Task: estimate the r2SCAN result for K7Ti7SbTe13 in P1 (remark: the magnetic order is undecided).
Answer: magnetic moment 0.21 μB/atom

Task: estimate the r²SCAN+rVV10 result for ZrC2N4 in Aea2.
Answer: heat of formation -0.63 eV/atom

Task: estimate the r²SCAN+rVV10 result for NbMoMn3P5 in C222_1.
Answer: maximum local magnetic moment 3.31 μ_B, μ_0M_s 0.00 T, absolute spin polarisation at the Fermi level 0.00 % and energy by which FM order is favored over the best competing order -16 meV per magnetic atom

Task: estimate the r2SCAN result for the (211) face of Ti3Sn in Pm-3n.
Answer: workfunction 3.75 eV

Task: estimate the r²SCAN+DMFT at 600 K with a fixed double counting result for Mn3Ni24Ge5 in Pm-3m (double counting: fixed, kelvin: 600).
Answer: magnetic-ion share of the DMFT DOS at the gap edge where that share is smaller (0 if gapless or if a wide band sets the gap) 0.00 %

Task: estimate the r²SCAN+U result for BaMnCrO6 in Pc.
Answer: heat of formation -2.25 eV/atom

Q: What does r²SCAN+U give for Mn7CrO8 in P4_2/mmc?
A: The mass density is 4.50 g cm⁻³ and the E_compound − E_competing phases is 48 meV/atom.

Q: What does r2SCAN give for Cu20Zn3Be7O40 in I-4m2 (remark: the magnetic order is undecided)?
A: The maximum local magnetic moment is 1.03 μ_B, the μ_0M_s is 0.73 T and the energy by which FM order is favored over the best competing order is 0.0 meV per magnetic atom.

Task: estimate the PBEsol result for InSi in Cccm.
Answer: atomic volume 23.1 Å3/atom

Q: What does r2SCAN give for FePtSi2 in P21/m?
A: The G-modulus is 103 GPa and the modulus of elasticity in tension is 261 GPa.

Task: estimate the r2SCAN result for TiFeIrSi in F-43m.
Answer: mass density 10.38 g cm⁻³, E_compound − E_competing phases 99 meV/atom, E_coh per atom 5.99 eV/atom and DOS(EF) 0.28 per eV per atom

Q: What does r2SCAN give for strontium dioxide in C2?
A: The bulk modulus is 66 GPa.

Q: What does r2SCAN give for TiNbS in P4/nmm?
A: The magnetic moment is 0.00 μB/atom.

Q: What does r²SCAN+U give for Ag4Cu3F10 in Immm?
A: The theoretical band gap is 1.61 eV.

Task: estimate the r²SCAN+U result for InAl2TiO6 in R-3.
Answer: atomic volume 11.9 Å3/atom

Task: estimate the r²SCAN+rVV10 result for CoSb2Te5 in P-3m1.
Answer: mass density 6.90 g cm⁻³, E_compound − E_competing phases 136 meV/atom, E_coh per atom 2.90 eV/atom and DOS(EF) 0.31 per eV per atom

Q: What does r2SCAN give for NaBa2BrO6 in Fm-3m?
A: The atomic volume is 13.7 Å3/atom.

Q: What does r²SCAN+rVV10 give for Al3NTe3 in Cm?
A: The theoretical band gap is 0.81 eV.

Q: What does r2SCAN give for CeHSe in I41md (remark: the magnetic order is undecided)?
A: The maximum local magnetic moment is 0.92 μ_B and the μ_0M_s is 0.20 T.

Q: What does r²SCAN+U+rVV10 give for Co2In2ZrTeO10 in P2_1/c?
A: The atomic volume is 11.4 Å3/atom.

Q: What does r2SCAN give for Sr7Tc8O24 in Pm-3m?
A: The mass density is 6.07 g cm⁻³, the E_compound − E_competing phases is 17 meV/atom, the E_coh per atom is 5.68 eV/atom and the DOS(EF) is 0.41 per eV per atom.

Task: estimate the r²SCAN+U result for Bi2CoMnO6 in C2/c.
Answer: bulk modulus 131 GPa

Q: What does r2SCAN give for zinc aluminum sulfide in P2_1?
A: The atomic volume is 24.9 Å3/atom.
Experimentally, ZnAl2S4 (Fd-3m) has a volume of 17.88 Å³/atom (diffraction).

Task: estimate the r2SCAN result for MoC in Amm2.
Answer: bulk modulus 366 GPa

Task: estimate the r2SCAN result for Cu2GaS3 in Cc.
Answer: theoretical band gap 0.00 eV

Task: estimate the r2SCAN result for Ti2Fe3P in P63/mmc.
Answer: mass density 6.43 g cm⁻³, E_compound − E_competing phases 63 meV/atom, E_coh per atom 5.01 eV/atom and DOS(EF) 0.48 per eV per atom

Q: What does r²SCAN+rVV10 give for the (121) face of samarium tantalum oxynitride in Pnma (remark: 4f levels left out)?
A: The IP is 5.36 eV.

Q: What does r2SCAN give for SrCoMoN3 in P2_1/m?
A: The magnetic moment is 0.00 μB/atom.

Q: What does r2SCAN give for Nb4Si in P42/mmc?
A: The magnetic moment is 0.00 μB/atom.

Task: estimate the r2SCAN result for the (103) face of Mo2Si in I4/mcm.
Answer: workfunction 4.31 eV

Task: estimate the r2SCAN result for Fe3Ir4Si in R-3m.
Answer: maximum local magnetic moment 3.05 μ_B, μ_0M_s 0.00 T, absolute spin polarisation at the Fermi level 0.00 % and energy by which FM order is favored over the best competing order -104.8 meV per magnetic atom

Q: What does r2SCAN give for MgNiH2 in P4/mmm (remark: the crystal is unstable)?
A: The decomposition energy per H2 released is -0.16 eV per molecule.